{"compound": "Sc3InN4", "space_group": "Pmmm", "system": "Al substituting for In, 1 in 4", "method": "DFT-PBEsol", "lattice constant a [Å]": 3.181, "lattice constant b [Å]": 4.498, "lattice constant c [Å]": 6.318, "mean distance from the doped site to its 6 nearest neighbours [Å]": 2.156, "change in volume per atom [%]": -2.195}
{"compound": "monoclinic Pt3TeSSe4", "space_group": "Cm, no. 8", "method": "r²SCAN+rVV10", "density of states within about 0.4 eV of the Fermi level [states/eV per atom]": 0.205}
{"compound": "monoclinic SnPtS2Se2", "space_group": "Pm, no. 6", "system": "ultrathin sheet, thickness 1 layer", "method": "HSE06@PBE", "remark": "doubtful", "ionization potential [eV]": 5.91}
{"compound": "TaNbRu2", "space_group": "P4/mmm", "method": "optB86b-vdW", "computed band gap [eV]": 0.00}
{"compound": "orthorhombic CsAg2I3", "space_group": "Cmcm, no. 63", "method": "PET-OMAD-S (machine-learned potential)", "volume [Å³/atom]": 38.8, "experiment": "CsAg2I3 (Pnma): volume 39.52 Å³/atom (diffraction)"}
{"compound": "rhombohedral ordered Hg0.5Zn0.5Se", "space_group": "R3m, no. 160", "method": "PET-MAD-S 1.6 (machine-learned potential)", "volume [Å³/atom]": 26.1}
{"compound": "Mg2CdHgI8", "space_group": "Pm", "method": "PBE+D3(BJ)", "density [g/cm³]": 4.788, "mean distance to the nearest neighbour [Å]": 2.768, "lattice constant a [Å]": 8.662, "lattice constant b [Å]": 4.346, "lattice constant c [Å]": 13.40, "β of the conventional cell [°]": 108.8}
{"compound": "α-GeTe", "space_group": "R3m, no. 160", "method": "HSEsol", "computed smallest direct gap [eV]": 1.061}
{"compound": "rhombohedral BaSrNBr", "space_group": "R3m, no. 160", "system": "point defect O_N, on 1 of 7 sublattice sites", "method": "DFT-PBEsol", "substitution energy [eV]": -3.25}
{"compound": "trigonal ordered Mg0.5Zn0.5O", "space_group": "P3m1, no. 156", "system": "(11-20) surface plane, 4.9 Å slab", "method": "DFT-PBEsol", "electron affinity [eV]": 3.50}
{"compound": "rhombohedral BiSbSe2Te", "space_group": "R3m, no. 160", "system": "ultrathin sheet, N = 2 layers", "method": "PBE+D3(BJ)", "mean distance to the nearest neighbour [Å]": 2.903, "height between the outermost atoms [Å]": 16.87, "mean spacing of the layers [Å]": 9.647}
{"compound": "monoclinic CoPt2NiSi4", "space_group": "Pm, no. 6", "system": "point defect Cu_Ni, on 1 of 4 sublattice sites", "method": "DFT-PBEsol", "substitution energy [eV]": 1.33}
{"compound": "SnMoS4", "space_group": "Cm", "method": "PBE+D3(BJ)", "lattice constant a [Å]": 11.40, "lattice constant b [Å]": 3.355, "lattice constant c [Å]": 6.252, "density [g/cm³]": 4.843, "mean distance to the nearest neighbour [Å]": 2.439, "β of the conventional cell [°]": 100.6}
{"compound": "Ge4SSeTe2", "space_group": "P21/m", "system": "sheet, 2 layers", "method": "rev-vdW-DF2", "cleavage energy [J/m2]": 0.56}
{"compound": "hexagonal TaW2N3", "space_group": "P-6m2, no. 187", "method": "optB88-vdW", "density of states within about 0.4 eV of the Fermi level [states/eV per atom]": 0.468}
{"compound": "GaP", "system": "point defect V_Ga[0], 32 atoms/cell", "method": "LAK", "remark": "doubtful: the moment doesn't fit the electron count, so bands are partly filled on this k-mesh", "net spin moment of the cell [μB]": 1.889, "largest spin moment on one atom [μB]": 0.193}